compound; symmetry; case; expt.; method; remark; result
PdFe; Pm-3m; -; PdFe (CuAuI type, P4/mmm): ordered moment 2.85 μB (for Fe); r2SCAN; not the ground state; "N(E) within ~0.2 eV of EF 1.075 states/eV per atom; mean Fermi speed 3.496 10⁵ m/s; degree of spin polarisation around EF -72.79 %; highest spin magnetic moment among all atomic sites 3.308 μB"
Ge3Si11; R3m; -; -; PBE0; -; calculated smallest valence-to-conduction band gap at the same k-point 2.437 eV
Cs5AgTe3; P-62m; -; -; PBE; -; formation energy per atom -0.83 eV per atom
rhombohedral ordered Ga₀.₅Al₀.₅Bi; R3m; -; -; PET-OMat-S (machine-learned potential); -; "elastic tensor component C44 18.06 GPa; Poisson's ratio (Voigt–Reuss–Hill average) 0.260; longitudinal sound speed in the polycrystalline material 3.179 km s⁻¹; polycrystalline transverse sound velocity 1.811 km s⁻¹; elastic Debye temperature θD 185.4 K"
CuAl2Se4; Fd-3m; on the lattice of CuCr2Se4; -; WC; doubtful; N(E) within ~0.4 eV of EF 0.445 states/eV per atom
orthorhombic TaTi; Cmmm; +3% biaxial strain in the (001) plane; -; PBEsol; -; average volume per atom 17.4 A^3/atom
chalcopyrite silver gallium sulfide; -; -; a = 5.755, c = 10.28 Å (chalcopyrite, 298 K), density 4.58 g/cm³; r2SCAN; -; "cell parameter a 5.750 angstrom; length of lattice vector c 10.40 angstrom; D_calc 4.668 g/cc; average nearest-neighbor distance ⟨dNN⟩ 2.354 angstrom"
LiFe6Ga4; R-3m; -1.5% biaxial strain in the (0001) plane; -; PBEsol; -; "N(E) within ~0.4 eV of EF 0.567 states/eV per atom; degree of spin polarisation around EF -28.18 %; highest spin magnetic moment among all atomic sites 1.938 μB; mean in-plane stress σ∥ (positive = tensile) -6.295 GPa"
trigonal Co₄CdMgO₆; P3m1; -; -; PBE; -; average volume per atom 12.6 A^3/atom
orthorhombic ordered PbSe₀.₅Te₀.₅; Pmc2₁; -; -; SevenNet-0 (machine-learned potential); -; formation energy per atom -0.46 eV per atom
cubic AlPtMo₆; Pm3̄; +2.25% uniaxial strain along [111]; -; PBEsol; -; average volume per atom 15.2 A^3/atom
trigonal SnCa₃I₈; P3m1; -; -; r2SCAN; doubtful: it includes the strain energy of another functional's geometry; formation energy per atom -1.68 eV per atom
B2 MgLa; -; -; -; r2SCAN; -; "N(E) within ~0.2 eV of EF 1.015 states/eV per atom; mean Fermi speed 3.472 10⁵ m/s; GH 21.13 GPa; Hill Young's modulus EH 52.70 GPa; elastic tensor component C11 46.38 GPa; elastic tensor component C12 28.90 GPa"
monoclinic FeVCa₂O₅; Cc; -; -; r2SCAN; -; highest spin magnetic moment among all atomic sites 3.890 μB
hcp yttrium; P6₃/mmc; -0.75% uniaxial strain along [11-20]; -; LDA; without LO-TO splitting; ω_max(Γ) 150 cm⁻¹
orthorhombic molybdenum trioxide; Cmcm; -; MoO3 (molybdite, Pnma): density 4.71 g/cm³ (299 K, X-ray density); rev-vdW-DF2; -; "cell parameter a 3.768 angstrom; length of lattice vector c 3.747 angstrom; D_calc 4.697 g/cc; average nearest-neighbor distance ⟨dNN⟩ 1.802 angstrom; d_min(Mo–first shell) 1.679 angstrom; longest center-to-vertex distance in the Mo coordination polyhedron 1.679 angstrom"
SrFe2As2; I4/mmm; -; volume 19.04 Å³/atom (diffraction); PBEsol; -; average volume per atom 17.4 A^3/atom
tetragonal ordered InP₀.₅As₀.₅; P4̄m2; -2% biaxial strain in the (100) plane; -; LDA; -; average volume per atom 25.5 A^3/atom
orthorhombic In₂NiCu₂Ag₃; Amm2; -; -; LDA; doubtful: it includes the strain energy of another functional's geometry; formation energy per atom 0.01 eV per atom
monoclinic AlGa₂N₂Sb; Cm; -; -; PET-MAD-S 1.6 (machine-learned potential); without LO-TO splitting; ω_max(Γ) 739 cm⁻¹
tetragonal CuLi₂RbO₂; I4mm; -; -; MACE-MPA-0 (machine-learned potential); doubtful: it relaxed to a cell whose proportions differ from the given one's by over 8%; minimum optical phonon frequency ω_min at the Γ point (imaginary modes negative) 27.67 cm⁻¹
body-centered cubic nickel; -; -; -; PBEsol; doubtful: the cell is unstable against strain in DFT; "elastic tensor component C11 169.3 GPa; elastic tensor component C12 246.0 GPa; elastic tensor component C44 173.2 GPa"
BaVS3; P63/mmc; +1.5% shear strain between [0001] and [1-100]; -; PBEsol; -; "average nearest-neighbor distance ⟨dNN⟩ 2.546 angstrom; d_min(S–first shell) 2.357 angstrom; longest center-to-vertex distance in the S coordination polyhedron 2.358 angstrom"
2H-vanadium ditelluride; -; -; -; optB88-vdW; -; "N(EF) 0.286 states/eV per atom; degree of spin polarisation around EF -41.52 %; highest spin magnetic moment among all atomic sites 1.101 μB"